Simulation summary

AuCO3 in R-3c
functional: r²SCAN
ρ: 7.260 g cm⁻³
average nearest-neighbour interatomic distance: 1.498 Å
lattice parameter a: 4.988 Å
lattice parameter c: 16.37 Å
average distance from Au to its 6 nearest neighbors: 2.319 Å

IrTi in P4/mmm
functional: r²SCAN
ρ: 13.36 g cm⁻³
average nearest-neighbour interatomic distance: 2.706 Å
lattice parameter a: 2.924 Å
lattice parameter c: 3.491 Å
average distance from Ti to its 12 nearest neighbors: 2.778 Å
experimental value: a = 2.948, c = 3.499 Å (diffraction)

Fe3Co4Cu in P4/mmm
functional: GGA-PBEsol
ρ: 8.908 g cm⁻³
average nearest-neighbour interatomic distance: 2.406 Å
lattice parameter a: 3.942 Å
lattice parameter c: 5.601 Å
average distance from Co to its 12 nearest neighbors: 2.535 Å

vanadium digermanide in I4/mmm
functional: r²SCAN
ρ: 7.502 g cm⁻³
average nearest-neighbour interatomic distance: 2.638 Å
lattice parameter a: 3.259 Å
lattice parameter c: 8.177 Å
average distance from V to its 10 nearest neighbors: 2.677 Å

HfGaSn2 in I4/mmm
functional: r²SCAN
ρ: 9.449 g cm⁻³
average nearest-neighbour interatomic distance: 3.039 Å
lattice parameter a: 4.297 Å
lattice parameter c: 9.243 Å
average distance from Hf to its 12 nearest neighbors: 3.116 Å

L10 NiCo, 1/1 SL
functional: GGA-PBEsol
ρ: 9.421 g cm⁻³
average nearest-neighbour interatomic distance: 2.422 Å
lattice parameter a: 2.422 Å
lattice parameter c: 3.536 Å
average distance from Ni to its 12 nearest neighbors: 2.448 Å
average distance from Co to its 12 nearest neighbors: 2.448 Å

Al2PtCuCo in Pmn2_1, 2/2 SL
functional: r²SCAN
ρ: 9.453 g cm⁻³
average nearest-neighbour interatomic distance: 2.464 Å
lattice parameter a: 2.782 Å
lattice parameter b: 7.075 Å
lattice parameter c: 13.26 Å
average distance from Cu to its 12 nearest neighbors: 2.653 Å

PdNiTl2Cs2Se4 in Pmn2_1, 2/2 SL
functional: HSE
ρ: 6.270 g cm⁻³
average nearest-neighbour interatomic distance: 2.793 Å
lattice parameter a: 3.707 Å
lattice parameter b: 16.45 Å
lattice parameter c: 10.04 Å
average distance from Pd to its 4 nearest neighbors: 2.478 Å

SnInAu2Ag4 in P3m1, 1/1 SL
functional: r²SCAN
ρ: 11.46 g cm⁻³
average distance from Sn to its 12 nearest neighbors: 3.083 Å

TiGeO4 in I41/a
functional: r²SCAN
ρ: 5.380 g cm⁻³
average nearest-neighbour interatomic distance: 1.812 Å
lattice parameter a: 4.704 Å
lattice parameter c: 10.29 Å
average distance from Ti to its 8 nearest neighbors: 2.108 Å

EuKO2 in R-3m
functional: GGA-PBEsol
ρ: 5.605 g cm⁻³
average nearest-neighbour interatomic distance: 2.456 Å
lattice parameter a: 3.523 Å
lattice parameter c: 18.45 Å
average distance from K to its 6 nearest neighbors: 2.789 Å
experimental value: density = 5.47 g/cm³ (α-NaFeO2 type, powder, directly measured, not X-ray density), a = 3.53, c = 18.58 Å (α-NaFeO2 type, X-ray powder diffraction)

PdPtW in Imm2
functional: r²SCAN
ρ: 17.85 g cm⁻³
average nearest-neighbour interatomic distance: 2.726 Å
lattice parameter a: 2.773 Å
lattice parameter b: 3.945 Å
lattice parameter c: 8.257 Å
average distance from W to its 12 nearest neighbors: 2.768 Å

CdZn5Se3S3 in R3, 1 + 1 superlattice
functional: r²SCAN
ρ: 4.849 g cm⁻³
average nearest-neighbour interatomic distance: 2.387 Å
lattice parameter a: 6.852 Å
lattice parameter c: 19.51 Å
average distance from S to its 4 nearest neighbors: 2.393 Å
average distance from Se to its 4 nearest neighbors: 2.472 Å

V4Ta2TiZrGe4 in Pmm2, 1/1 SL
functional: r²SCAN
ρ: 8.886 g cm⁻³
average nearest-neighbour interatomic distance: 2.584 Å
lattice parameter a: 3.663 Å
lattice parameter b: 7.109 Å
lattice parameter c: 7.143 Å
average distance from Ti to its 5 nearest neighbors: 2.627 Å

BaSrCu2Si4 in Amm2, 1 + 1 superlattice
functional: r²SCAN
ρ: 4.760 g cm⁻³
average nearest-neighbour interatomic distance: 2.621 Å
lattice parameter a: 4.096 Å
lattice parameter b: 4.447 Å
lattice parameter c: 17.79 Å
average distance from Ba to its 15 nearest neighbors: 3.369 Å

RuSiTe4 in P21/c, 1 + 1 superlattice
functional: r²SCAN
ρ: 7.044 g cm⁻³
average nearest-neighbour interatomic distance: 2.685 Å
lattice parameter a: 6.751 Å
lattice parameter b: 6.631 Å
lattice parameter c: 6.739 Å
β (conventional cell): 91.67 °